| compound | space group | functional | result | experimental value |
|---|---|---|---|---|
| NiAs-type nickel bismuthide | - | MACE-MPA-0 (machine-learned potential) | atomic volume 20 A^3/atom | - |
| hcp aluminum | - | DFT (r2SCAN) | atomic volume 16 A^3/atom | Al (Fm-3m): volume 16.41 Å³/atom (diffraction) |
| Ge4SiSn3 | P-43m | MACE-MPA-0 (machine-learned potential) | E_form 0.1 eV per atom | - |
| Ru (ruthenium) | Cmcm | LAK | average DOS within approximately ±0.4 eV of the Fermi level 0.813 states/eV per atom | - |